Calculations on h-MgO [P6<sub>3</sub>/mmc] with LDA yield an energy relative to the rocksalt structure of 78.36 meV/atom.
Calculations on SnLi<sub>2</sub>N<sub>2</sub> [P-3m1] (+2.25% shear, axes [0001] and [1-100]) with PBEsol yield an energy relative to the unstrained cell of 1.446 meV/atom and a shear stress of 2.054 GPa.
With HSE06@PBE, we obtain for Cs3RbLi2In2Br12 [R3m] (on the lattice of Cs3RbLi2In2Cl12) a computed smallest direct gap of 3.509 eV.
With EAM (force field), we obtain for L11 CuNi (-1.2% (0001) biaxial strain) a volume of 11.1 Å³/atom.
Calculations on open-framework Si (Si24) (under 4 GPa) with GFN1-xTB (tight binding) yield a hole mass (harmonic mean over directions) of 0.442 m_e. In the lab, Si (phase not stated) at ambient pressure shows a hole mass of 0.16 m_e (smallest effective mass).
With LDA, we obtain for siderite (FeCO3) [R-3c] a density of states within about 0.2 eV of the Fermi level of 1.020 states/eV per atom, a spin polarisation near the Fermi level of -100 % and a largest spin moment on one atom of 3.555 μB. As measured, FeCO3 (R-3c) has an ordered moment of 5 μB (calcite type, for Fe, neutron diffraction).
With PET-OMAD-S+D3(BJ) (machine-learned potential), we obtain for ordered AlAs<sub>0.75</sub>Sb<sub>0.25</sub> [R3m] ((10-10) in-plane biaxial strain of +3.6%, no out-of-plane cell relaxation) an energy relative to the unstrained cell of 28.02 meV/atom and a mean in-plane stress, positive in tension of 4.917 GPa.
With SevenNet-0 (machine-learned potential), we obtain for HgScF4 [R-3m] a volume of 14.7 Å³/atom.
Calculations on InGaP2 [P3m1] with PBE+D3(BJ) yield an energy of formation of -0.27 eV/atom.
Calculations on TiCs<sub>3</sub>F<sub>7</sub> [P4/mbm] (+2.4% (001) biaxial strain) with PET-MAD-S 1.6 (machine-learned potential) yield an energy relative to the unstrained cell of 2.333 meV/atom and a mean in-plane stress, positive in tension of 0.726 GPa.
With PBE, we obtain for W<sub>3</sub>TaSi<sub>8</sub> [I4/mmm] (+2% [001] uniaxial strain) a mean transverse strain of -0.371 %.
Calculations on MoReTe4 [P-6m2] with PBE yield a density of states within about 0.2 eV of the Fermi level of 0.561 states/eV per atom, a spin polarisation near the Fermi level of 23.48 % and a largest spin moment on one atom of 0.447 μB.
With PBEsol, we obtain for Pb2TiSiO6 [P4/mmm] a hole mass (harmonic mean over directions) of 0.418 m_e.
Calculations on β-GaSe with HSE06@PBE yield a computed smallest direct gap of 1.561 eV. Measurements on it find a smallest direct gap of 1.97 eV (powder, diffuse reflectance).
With rev-vdW-DF2, we obtain for BiAs<sub>3</sub>Se<sub>2</sub>Te<sub>4</sub> [R3m] a volume of 27.8 Å³/atom.
With PBEsol, we obtain for Al<sub>3</sub>CrO<sub>6</sub> [R3] a largest spin moment on one atom of 2.683 μB.
Calculations on V<sub>5</sub>CN<sub>4</sub> [R-3m] (under 6 GPa) with PET-MAD-S 1.6 (machine-learned potential) yield a volume of 8.5 Å³/atom.
With r2SCAN, we obtain for an atomically thin sheet of WTe<sub>2</sub> a computed smallest direct gap of 1.128 eV.
Calculations on Pt<sub>3</sub>VSe<sub>8</sub> [P-3m1] (+2% [1-100] uniaxial strain) with LDA yield a density of states within about 0.4 eV of the Fermi level of 0.415 states/eV per atom, a spin polarisation near the Fermi level of 36.57 % and a largest spin moment on one atom of 1.438 μB.
With Tersoff (force field), we obtain for SiGe [Cm] (+1.5% shear strain between [010] and [001]) an energy relative to the unstrained cell of 0.751 meV/atom and a shear stress of 0.753 GPa.
With r2SCAN, we obtain for Ni2In-type InCu<sub>2</sub> (under 7.5 GPa) a density of states within about 0.2 eV of the Fermi level of 0.177 states/eV per atom.
With PET-OMat-S (machine-learned potential), we obtain for AlFe<sub>2</sub>W [I4/mmm] (remark: doubtful) a shear modulus (Hill average) of 49.76 GPa, a Young's modulus (Hill average) of 139.0 GPa, a highest zone-centre vibration of the computed cell of 353.5 cm⁻¹, a Poisson's ratio (Hill average) of 0.397, a longitudinal speed of sound in a polycrystal of 5.217 km/s and a transverse speed of sound in a polycrystal of 2.155 km/s.
Calculations on low quartz (SiO<sub>2</sub>) (under 10 GPa) with PBE yield a volume of 11.0 Å³/atom. Measurements on SiO2 (P3221) at ambient pressure find a volume of 12.55 Å³/atom (diffraction).
With PBE, we obtain for Cd<sub>6</sub>S<sub>3</sub>Se<sub>2</sub>Te [P31m] a bulk modulus of 47 GPa.
With PBE, we obtain for Al<sub>2</sub>TaZr [P4/mmm] an energy of formation of -0.30 eV/atom.
Calculations on a sheet of W2MoS6 (+0.8% uniaxial strain in its plane, at right angles to a shortest lattice vector) with PBE yield an ionization energy of 5.63 eV.
Calculations on BiSnCuCo [P3m1] with PBE yield a density of 9.677 g/cm³, a mean distance to the nearest neighbour of 2.593 Å, a lattice constant a of 4.128 Å, a lattice constant c of 5.233 Å and a mean distance from the Co site to its 8 nearest neighbours of 2.651 Å.
With PET-OMat-S (machine-learned potential), we obtain for CrTiNbN3 [P3m1] (-2% biaxial strain in the (0001) plane) a volume of 9.6 Å³/atom.
Calculations on RuCuBaAs<sub>2</sub> [I-4m2] (+0.5% (001) biaxial strain) with r2SCAN yield a density of states within about 0.2 eV of the Fermi level of 0.660 states/eV per atom, an energy relative to the unstrained cell of 0.291 meV/atom and a mean in-plane stress, positive in tension of 0.564 GPa.
With PET-MAD-S 1.6 (machine-learned potential), we obtain for ordered WGe<sub>0.5</sub>Si<sub>1.5</sub> [Cm] an energy of formation of -0.18 eV/atom.
Calculations on NiLaBN [P4/nmm] (+1.6% (110) biaxial strain) with PBEsol yield a strain normal to the (110) plane of -1.113 %.
Calculations on μ-phase Fe<sub>6</sub>Ta<sub>7</sub> with PBE yield a density of states within about 0.4 eV of the Fermi level of 0.994 states/eV per atom, a spin polarisation near the Fermi level of -10.25 % and a largest spin moment on one atom of 1.315 μB.